Computed values

Formula & Space group & Case & Theory & Remark & Maximum zone-center phonon frequency (no LO-TO splitting) [cm⁻¹] & observed \\
\hline
IrCu2Al & F-43m & - & SevenNet-0 (machine-learned potential) & without LO-TO splitting & 273 & - \\
CsCl-type ZnRh & - & - & LDA & without LO-TO splitting & 241 & - \\
LaKSe₂ & R3̄m & - & PBEsol & without LO-TO splitting & 168 & - \\
CoRuY₄ & I422 & on the lattice of Sc4RuCo & r²SCAN & without LO-TO splitting & 245 & - \\
hafnon (hafnium silicate) & - & - & PBEsol & without LO-TO splitting & 1007 & highest zone-centre phonon = 1022 cm⁻¹ (powder, Raman spectroscopy) \\
beta′-molybdenum trioxide & - & +1% biaxial strain in the (001) plane & r²SCAN & without LO-TO splitting & 1030 & unstrained MoO3 (orthorhombic alpha, Pnma): highest zone-centre phonon = 994 cm⁻¹ (powder, micro-Raman) \\
W₃VCN₃ & Pmm2 & - & PBEsol & without LO-TO splitting & 692 & - \\
Sr₄GeSe₅ & I4 & - & HSEsol & without LO-TO splitting & 191 & - \\
ordered Sn₀.₀₆₂₅Ge₀.₇₅Si₀.₁₈₇₅ & P3m1 & - & r²SCAN & without LO-TO splitting & 398 & - \\
Ca2LaTaO6 & R-3 & -1.6% biaxial strain in the (0001) plane & r²SCAN & without LO-TO splitting & 783 & - \\
Mo₂SSe₂Te & Pm & +2% biaxial strain in the (001) plane & rVV10 & without LO-TO splitting & 365 & - \\
ordered Ba₂Zn₀.₅Cd₀.₅ & Cmmm & - & PBEsol & without LO-TO splitting & 98 & - \\
Ta2W2Ru & C2/m & - & HSE06 & without LO-TO splitting & 206 & - \\
Al₃NO₃ & R3̄m & - & r²SCAN & without LO-TO splitting & 882 & - \\
Ag₄SrBa₃Se₆ & Cm & - & r²SCAN & without LO-TO splitting & 172 & - \\
3R-molybdenum disulfide & - & - & rVV10 & without LO-TO splitting & 441 & MoS2 (P63/mmc): highest zone-centre phonon = 470 cm⁻¹ (300 K, infrared reflectivity) \\
CdSr₂PSb & Cmc2₁ & on the lattice of Sr2CdAsSb & HSE06 & without LO-TO splitting & 224 & - \\
AlPtRh₂ & P4/mmm & - & N12 & without LO-TO splitting & 260 & - \\
CdSiS₃ & R3̄ & on the lattice of ZnSiS3 & PET-OMat-S+D3(BJ) (machine-learned potential) & without LO-TO splitting & 487 & - \\
HgCu₂GeS₂Te₂ & C2 & +2% biaxial strain in the (010) plane & r²SCAN & without LO-TO splitting & 320 & - \\
fluorite-type In₂Au & - & - & LDA & without LO-TO splitting & 129 & - \\
InZrSc₂ & P4/mmm & +1% biaxial strain in the (001) plane & PBEsol & without LO-TO splitting & 214 & - \\
arsenic triselenide & P3̄m1 & +2.4% biaxial strain in the (0001) plane, other dimensions held & HSE06+D3 & without LO-TO splitting & 256 & - \\
Cu₂W & P6/mmm & on the lattice of TiCu2 & BEEF-vdW & without LO-TO splitting & 245 & - \\